{"formula": "tetragonal Sc₂RuPd(110) slab", "sg": "P4/mmm, No. 123", "case": "9.1 Å film", "xc": "r²SCAN", "WF [eV]": 3.99}
{"formula": "trigonal Ta₃W₂Mo(112̄0) slab", "sg": "P3m1, No. 156", "case": "6.8 Å film", "xc": "HSE", "WF [eV]": 4.91}
{"formula": "tetragonal MnFe₂Ni₃(100) slab", "sg": "P4/nmm, No. 129", "case": "3.5 Å film", "xc": "GGA-PBEsol", "WF [eV]": 4.62}
{"formula": "tetragonal Pd₃ZnIn₂(101) slab", "sg": "P4/mmm, No. 123", "case": "12.0 Å film", "xc": "GGA-PBEsol", "WF [eV]": 4.37}
{"formula": "hexagonal Sc₃PtZn₃Si₂(101̄0) slab", "sg": "P6̄2m, No. 189", "case": "16.9 Å film", "xc": "HSE12s", "WF [eV]": 3.36}
{"formula": "hexagonal Hf₆Sb₂As(101̄0) slab", "sg": "P6̄2m, No. 189", "case": "19.4 Å film", "xc": "HSE", "WF [eV]": 3.99}
{"formula": "tetragonal SrCaAg(100) slab", "sg": "I4mm, No. 107", "case": "9.5 Å film", "xc": "LDA", "WF [eV]": 2.26}
{"formula": "Ti5PdSb2", "sg": "I4/mcm", "case": "(100) surface, 10.4 Å film", "xc": "r2SCAN+SOC", "WF [eV]": 4.27}
{"formula": "SrSc4Zn5", "case": "(110) film, about 7 Å thick (on the ordered crystal's own axes)", "xc": "LDA", "WF [eV]": 2.85}
{"formula": "tetragonal SrZn₂Al₂(100) slab", "sg": "I4/mmm, No. 139", "case": "8.4 Å film", "xc": "r²SCAN", "WF [eV]": 3.68}
{"formula": "Ru₂Co₃", "case": "film with its surfaces parallel to the (100) planes, about 11 Å thick ({211} on the underlying cubic axes), with Fe for the outermost Ru", "xc": "GGA-PBEsol", "remark": "doubtful", "WF [eV]": 4.54}
{"formula": "Y3BiTe2", "sg": "C2/m", "case": "(010) surface, 13.0 Å film", "xc": "HSE", "WF [eV]": 2.88}
{"formula": "La2InGa", "sg": "P4/mmm", "case": "(110) surface, 5.4 Å film", "xc": "HSE", "remark": "doubtful", "WF [eV]": 2.89}
{"formula": "hexagonal WRu₅(101̄0) slab", "sg": "P6̄2m, No. 189", "case": "12.2 Å film", "xc": "r2SCAN+rVV10", "WF [eV]": 4.54}
{"formula": "tetragonal Co₄CuAl₅(101) slab", "sg": "P4/mmm, No. 123", "case": "11.1 Å film", "xc": "HSE", "WF [eV]": 4.17}
{"formula": "tetragonal BeSiSb₂(110) slab", "sg": "I4̄2d, No. 122", "case": "6.1 Å film", "xc": "GGA-PBEsol", "WF [eV]": 4.78}
{"formula": "tetragonal Ti₄RhCo(101) slab", "sg": "P4/mmm, No. 123", "case": "11.4 Å film", "xc": "r2SCAN+rVV10", "WF [eV]": 3.30}
{"formula": "orthorhombic Sr₂IrGe(010) slab", "sg": "Amm2, No. 38", "case": "11.8 Å film", "xc": "r²SCAN", "WF [eV]": 3.08}
{"formula": "Rh4CoNi5", "sg": "C2/m", "case": "(100) surface, 6.4 Å film", "xc": "r2SCAN+rVV10", "WF [eV]": 4.65}
{"formula": "tetragonal YIrSi₃(100) slab", "sg": "I4mm, No. 107", "case": "6.2 Å film", "xc": "GGA-PBEsol", "WF [eV]": 4.27}
{"formula": "cubic CuSnSb(110) slab", "sg": "F4̄3m, No. 216", "case": "9.1 Å film", "xc": "GGA-PBEsol", "WF [eV]": 4.47}
{"formula": "tetragonal VCu₂(001) slab", "sg": "I4/mmm, No. 139", "case": "11.3 Å film", "xc": "r2SCAN+D3(BJ)-ATM", "WF [eV]": 4.07}
{"formula": "monoclinic PdAu₂Sn₂(001) slab", "sg": "C2/c, No. 15", "case": "9.8 Å film", "xc": "r²SCAN", "WF [eV]": 4.53}
{"formula": "LaPSe", "sg": "Pnma", "case": "(010) surface, 11.6 Å film", "xc": "r2SCAN+rVV10", "WF [eV]": 4.27}
{"formula": "L12 ScRh₃(311) slab", "case": "4.7 Å film", "xc": "HISS", "WF [eV]": 4.41}
{"formula": "trigonal Nb₂CN(112̄0) slab", "sg": "P3m1, No. 156", "case": "7.7 Å film", "xc": "GGA-PBEsol", "WF [eV]": 3.76}
{"formula": "MnP-type IrSi", "sg": "Pnma", "case": "(110) surface, 9.8 Å film", "xc": "r2SCAN+D3(BJ)", "WF [eV]": 4.92, "measured": "IrSi (Pnma): work function = 5.08 eV (photoemission in UHV)"}
{"formula": "Ra2AuO3", "case": "(001) film, about 13 Å thick (on the ordered crystal's own axes)", "xc": "GGA-PBEsol", "WF [eV]": 1.50}
{"formula": "tetragonal Ti₈Zn(001) slab", "sg": "I4/mmm, No. 139", "case": "5.9 Å film", "xc": "BEEF-vdW", "WF [eV]": 3.95}
{"formula": "tetragonal BaRuPF(100) slab", "sg": "P4/nmm, No. 129", "case": "10.2 Å film", "xc": "GGA-PBEsol", "WF [eV]": 3.40}
{"formula": "SrMgAg2In2", "sg": "P-3m1", "case": "(10-10) surface, 12.3 Å film", "xc": "N12", "WF [eV]": 3.76}
{"formula": "Nb4V2Mo3", "sg": "P-3m1", "case": "(10-10) surface, 11.6 Å film", "xc": "HISS", "WF [eV]": 3.93}